Simulation summary

r2SCAN+rVV10 run on NiC2N2SeS [Cm], +1.5% uniaxial strain along [010] finished: unit cell dimension a = 10.50 Å, unit-cell parameter b = 3.744 Å, c-axis length = 6.072 Å, volumetric mass density = 3.170 g/cm3, mean nearest-neighbor separation = 1.432 Å, minimum first-shell distance around N = 1.162 Å
r²SCAN run on AgCu₂PS₄ [Pmn2₁], +1.6% uniaxial strain along [010] finished: unit cell dimension a = 7.578 Å, unit-cell parameter b = 6.368 Å, c-axis length = 6.160 Å, volumetric mass density = 4.404 g/cm3, mean nearest-neighbor separation = 2.186 Å, minimum first-shell distance around Cu = 2.283 Å; vs experiment: AgCu2PS4 (Pmn21): a = 7.632, b = 6.292, c = 6.176 Å (single crystal, 293 K, single-crystal X-ray diffraction, on the paper's own axes)
r²SCAN run on InGa₂Sb₃ [I4̄m2] finished: unit cell dimension a = 4.435 Å, c-axis length = 18.86 Å, volumetric mass density = 5.548 g/cm3, mean nearest-neighbor separation = 2.696 Å, minimum first-shell distance around Ga = 2.674 Å, maximum distance from Ga to its first-shell neighbors = 2.679 Å
r²SCAN run on PtRhB₂ [I4̄m2], at 1.5 GPa finished: unit cell dimension a = 3.777 Å, c-axis length = 7.439 Å, volumetric mass density = 9.999 g/cm3, mean nearest-neighbor separation = 1.927 Å, minimum first-shell distance around Pt = 2.138 Å, maximum distance from Pt to its first-shell neighbors = 2.138 Å
HSE06 run on Ba₂HfS₄ [I4/mmm] finished: unit cell dimension a = 4.931 Å, c-axis length = 15.72 Å, volumetric mass density = 5.051 g/cm3, mean nearest-neighbor separation = 2.664 Å; vs experiment: a = 4.834, c = 15.842 Å (powder X-ray diffraction)
GGA-PBEsol run on GdIr₂Ga₂ [I4/mmm], -1% uniaxial strain along [001] finished: unit cell dimension a = 4.211 Å, c-axis length = 9.873 Å, volumetric mass density = 12.92 g/cm3, mean nearest-neighbor separation = 2.599 Å, minimum first-shell distance around Ir = 2.447 Å, maximum distance from Ir to its first-shell neighbors = 2.447 Å
HSE06 run on Pb₂CdSnSe₄ [R3m], +1.6% uniaxial strain along [0001] finished: unit cell dimension a = 4.241 Å, c-axis length = 42.20 Å, volumetric mass density = 7.286 g/cm3, mean nearest-neighbor separation = 2.956 Å, minimum first-shell distance around Sn = 2.969 Å, maximum distance from Sn to its first-shell neighbors = 3.061 Å
GGA-PBEsol run on Sn₃Si₆C [Imm2] finished: unit cell dimension a = 3.889 Å, unit-cell parameter b = 3.914 Å, c-axis length = 28.29 Å, volumetric mass density = 4.139 g/cm3, mean nearest-neighbor separation = 2.334 Å, minimum first-shell distance around C = 2.112 Å